First-principles data

Pd2Al in Pnma | PET-OMATPES (a learned potential that was trained on r2SCAN), at its own relaxed structure and not DFT's | enthalpy of formation -0.8 eV per atom
Pd$_{2}$ZrSn in Fm$\bar{3}$m, geometry optimized with r2SCAN | RPA (remark: from hcp Zr and white Sn) | enthalpy of formation -0.8 eV per atom
Ti$_{2}$Ga in P6$_{3}$/mmc | rev-vdW-DF2 | enthalpy of formation -0.4 eV per atom [measured: formation enthalpy = -117 kJ/mol (give or take 0.015, by high-temperature direct synthesis calorimetry)]
Fe$_{3}$Al$_{2}$Si$_{4}$ in Cmcm | MACE-MPA-0 (a learned potential that was trained on PBE), at its own relaxed structure and not DFT's | enthalpy of formation -0.4 eV per atom
PbBi$_{2}$S$_{4}$ in Pnma | MS2 | enthalpy of formation -0.4 eV per atom
calomel (HgCl) | HSE06 | enthalpy of formation -0.7 eV per atom [measured: formation enthalpy = -265 kJ/mol for Hg2Cl2, or -0.687 eV/atom (298 K)]
L12 PdAu$_{3}$ in Pm$\bar{3}$m | HSE06+D3 | enthalpy of formation -0.1 eV per atom [measured: PdAu3 (alloy, Fm-3m): formation enthalpy = -32 kJ/mol (298 K, direct reaction calorimetry)]
VOCl in Pmmn | rev-vdW-DF2 | enthalpy of formation -2.0 eV per atom [measured: formation enthalpy = -607 kJ/mol (298.15 K)]
Nd3Te4 in I-43d | r2SCAN | enthalpy of formation -1.7 eV per atom
rock-salt NbC in Fm-3m | SCAN | enthalpy of formation -0.6 eV per atom [measured: formation enthalpy = -138.9 kJ/mol (298 K)]
kagome Fe3Sn2 in R-3m | r2SCAN+D3 | enthalpy of formation 0.0 eV per atom
RbSn$_{2}$Br$_{5}$ in I4/mcm | RPBE | enthalpy of formation -1.0 eV per atom
antifluorite Be$_{2}$C | SCAN | enthalpy of formation -0.3 eV per atom [measured: formation enthalpy = -117.15 kJ/mol (298.15 K)]
Cu2NiSn in Fm-3m | r2SCAN+rVV10 | enthalpy of formation 0.1 eV per atom [measured: Cu2NiSn (alloy, Fm-3m): formation enthalpy = -56.39 kJ/mol (298 K, tin solution drop calorimetry)]
NaCl-type YbSe | r2SCAN+rVV10 | enthalpy of formation -2.3 eV per atom [measured: formation enthalpy = -443.9 kJ/mol (298 K)]
cotunnite-type CaH2 in Pnma | B3LYP | enthalpy of formation -0.7 eV per atom [measured: formation enthalpy = -186.3 kJ/mol (298 K)]